First-principles data

[DFT (PBEsol)] In4PAs3 (Amm2, orthorhombic): V/N = 27.5 Å^3/atom
[PBE+D3(BJ)] Zn3Bi2S2Cl8 (C2/m): V/N = 23.7 Å^3/atom
[MACE-MPA-0 (machine-learned potential)] HfTi2VO8 (P2, monoclinic), +1.6% biaxial strain in (010), no Poisson relaxation: E_strained − E_unstrained = 7.955 meV/atom, mean in-plane normal stress in the tension-positive convention = 7.041 GPa
[MACE-MPA-0 (machine-learned potential)] La4Hf3O12 (R-3, rhombohedral): elastic stiffness constant C44 = 74.62 GPa, Poisson's ratio (Hill) = 0.287, vL (polycrystal) = 5.466 km/s, transverse acoustic velocity vT in polycrystalline form = 2.987 km/s, Debye characteristic temperature from elastic data = 413.7 K
[LAK] Ga3Te2S (P-3m1, trigonal): computed Eg = 0.00 eV
[GW (G₀W₀@PBE)] rutile MgF2 (P42/mnm), -1% biaxial strain in the (001) plane: computed Eg = 11.48 eV; vs lab value: unstrained MgF2 (P42/mnm): band gap 12.4 eV (reflectance)
[revPBE] alpha-LiAlO2 (R-3m, rhombohedral): computed direct band gap = 7.061 eV
[MACE-MPA-0 (machine-learned potential)] MgZn5O6 (Cm, monoclinic), uniaxially strained by -3% along [100]: V/N = 12.2 Å^3/atom
[PBEsol+D3(BJ)] KCd4P3 (R-3m, rhombohedral), +3% (0001) biaxial strain: V/N = 23.3 Å^3/atom; vs lab value: unstrained KCd4P3 (R-3m): volume 24.20 Å³/atom (200 K, diffraction)
[DFT (PBE)] Heusler Co2FeIn (remark: doubtful): D(E) averaged from about 0.2 eV below to about 0.2 eV above EF = 0.369 states/eV per atom, spin polarization around the Fermi energy = 13.58 %
[MACE-MPA-0 (machine-learned potential)] Hf3SiO8 (C2/m, monoclinic): V/N = 11.4 Å^3/atom
[PET-MAD-S 1.6 (machine-learned potential)] Al4N3P (Pm, monoclinic): V/N = 12.5 Å^3/atom